GGA-PBE gives As on the S site (next to 3 Hg and 1 Zn) in HgMgS4Zn2 in P3m1, No. 156 (sublattice concentration 1/16) a lattice constant a of 3.975 Å, a lattice constant c of 13.23 Å, a mean distance from the doped site to its 4 nearest neighbours of 2.529 Å and a change in volume per atom of 0.551 %.
GGA-PBE gives wurtzite ZnO in P63mc a lattice constant a of 3.287 Å, a lattice constant c of 5.306 Å, a density of 5.444 g/cm³, a mean distance to the nearest neighbour of 2.003 Å and a shortest distance between two atoms of 2.003 Å. Experiment gives ZnO (P63mc) a = 3.25, c = 5.204 Å (bulk) and a density of 5.606 g/cm³ (bulk).
LDA predicts that Co2GeSi in P21, No. 4 has a lattice constant a of 4.445 Å, a lattice constant b of 4.446 Å, a lattice constant c of 4.456 Å, a density of 8.244 g/cm³, a mean distance to the nearest neighbour of 2.306 Å and a β of the conventional cell of 90.52 °.
GGA-PBEsol predicts that Al on the Si site in β-N4Si3 in P63/m, No. 176 (8.33% Al-doped) has a lattice constant a of 7.671 Å, a lattice constant c of 2.924 Å, a mean distance from the doped site to its 4 nearest neighbours of 1.833 Å and a change in volume per atom of 1.610 %.
GGA-PBEsol predicts that Ni on the Ti site in HfO6Sr2Ti in I4/m, No. 87 (sublattice concentration 1/4) has a lattice constant a of 5.577 Å, a lattice constant c of 7.989 Å, a mean distance from the doped site to its 6 nearest neighbours of 1.902 Å and a change in volume per atom of -1.484 %.
GGA-PBE gives InLi2Mg in I4/mmm, No. 139 a lattice constant a of 4.750 Å, a lattice constant c of 6.712 Å, a density of 3.355 g/cm³, a mean distance to the nearest neighbour of 2.908 Å and a mean distance from Li to its 8 nearest neighbours of 2.908 Å.
GGA-PBE predicts that GeNi2Si in P21, No. 4 has a lattice constant a of 4.655 Å, a lattice constant b of 4.546 Å, a lattice constant c of 4.708 Å, a density of 7.275 g/cm³, a mean distance to the nearest neighbour of 2.376 Å and a β of the conventional cell of 92.07 °.
GGA-PBE predicts that O5TiW in Pmc21, No. 26 has a lattice constant a of 3.493 Å, a lattice constant b of 5.572 Å and a lattice constant c of 11.93 Å.
GGA-PBEsol predicts that Hf on the Zr site in O4TiZr in Pnc2, No. 30 (sublattice concentration 1/4) has a lattice constant a of 5.011 Å, a lattice constant b of 4.792 Å, a lattice constant c of 5.606 Å, a mean distance from the doped site to its 6 nearest neighbours of 2.073 Å and a change in volume per atom of -0.135 %.
GGA-PBEsol gives Hg substituting for La in AuLaO2 in P63/mmc (1 in 8) a lattice constant a of 3.828 Å, a lattice constant c of 11.81 Å, a mean distance from the doped site to its 6 nearest neighbours of 2.417 Å and a change in volume per atom of -0.867 %.
GGA-PBEsol predicts that HfRu4Si4Sr in C2/m, No. 12 has a lattice constant a of 10.30 Å, a lattice constant b of 4.127 Å, a lattice constant c of 8.292 Å, a density of 8.048 g/cm³, a mean distance to the nearest neighbour of 2.474 Å and a β of the conventional cell of 113.6 °.
GGA-PBEsol predicts that Hf3N4 in I41/amd, No. 141 has a lattice constant a of 6.355 Å and a lattice constant c of 8.978 Å.
GGA-PBEsol predicts that Al4CoNi3 in P4/mmm, No. 123 (+1.5% biaxial strain in the (001) plane) has a lattice constant a of 4.099 Å and a lattice constant c of 5.595 Å.
r²SCAN predicts that Cl on the N site in HfN2W in P-6m2, No. 187 (sublattice concentration 1/18) has a lattice constant a of 2.955 Å, a lattice constant c of 5.928 Å, a mean distance from the doped site to its 6 nearest neighbours of 2.370 Å and a change in volume per atom of 2.330 %.
GGA-PBE gives S on the N site in Ga2NP in P-4m2, No. 115 (sublattice concentration 1/8) a lattice constant a of 3.626 Å, a lattice constant c of 5.051 Å, a mean distance from the doped site to its 4 nearest neighbours of 2.474 Å and a change in volume per atom of 3.831 %.
GGA-PBE predicts that Sn on the Ti site in Hf2N4TiZr in P2/m, No. 10 (sublattice concentration 1/4) has a lattice constant a of 5.543 Å, a lattice constant b of 3.227 Å, a lattice constant c of 5.557 Å, a mean distance from the doped site to its 6 nearest neighbours of 2.355 Å and a change in volume per atom of 3.100 %.
GGA-PBEsol predicts that face-centered cubic Au has a lattice constant a of 4.076 Å, a density of 19.31 g/cm³, a mean distance to the nearest neighbour of 2.882 Å and a shortest distance between two atoms of 2.882 Å. In the lab, Au (Fm-3m) shows a = 4.07 Å (cubic) and a density of 19.32 g/cm³ (ccp, 293 K).
GGA-PBE gives Hf on the Nb site (site 1 of 2) in LiNaNb2O6 in R3, No. 146 (sublattice concentration 1/8) a lattice constant a of 5.416 Å, a lattice constant c of 14.05 Å, a mean distance from the doped site to its 3 nearest neighbours of 2.042 Å and a change in volume per atom of 1.164 %.
GGA-PBEsol predicts that gamma-Bi2Pt has a lattice constant a of 6.577 Å and a lattice constant c of 6.124 Å. In the lab, Bi2Pt (P31m) shows a = 6.571, c = 6.171 Å (trigonal layered, noncentrosymmetric P31m, single crystal, single-crystal X-ray diffraction).
PBE+D3(BJ) gives P substituting for Se in 1T-HfSe2 in P-3m1 (12.5% P) a lattice constant a of 3.690 Å, a lattice constant c of 5.951 Å, a mean distance from the doped site to its 3 nearest neighbours of 2.551 Å and a change in volume per atom of -3.703 %.
GGA-PBE gives CdPb3Se5Zn in Cm, No. 8 a lattice constant a of 14.04 Å, a lattice constant b of 4.110 Å, a lattice constant c of 10.54 Å, a density of 7.248 g/cm³, a mean distance to the nearest neighbour of 2.776 Å and a β of the conventional cell of 115.9 °.
r²SCAN gives P on the S site in tetragonal PtS (12.5% P-doped) a lattice constant a of 3.481 Å, a lattice constant c of 6.171 Å, a mean distance from the doped site to its 4 nearest neighbours of 2.287 Å and a change in volume per atom of 0.086 %.
rev-vdW-DF2 gives LiSbO2 in P4mm a lattice constant a of 3.794 Å, a lattice constant c of 4.059 Å, a density of 4.566 g/cm³, a mean distance to the nearest neighbour of 1.997 Å and a mean spacing of the layers of 4.059 Å.
GGA-PBEsol gives F on the O site (site 1 of 4) in Mg4O8SiTi in P3m1, No. 156 (6.25% F-doped) a lattice constant a of 5.977 Å, a lattice constant c of 4.968 Å, a mean distance from the doped site to its 4 nearest neighbours of 2.007 Å and a change in volume per atom of 0.877 %.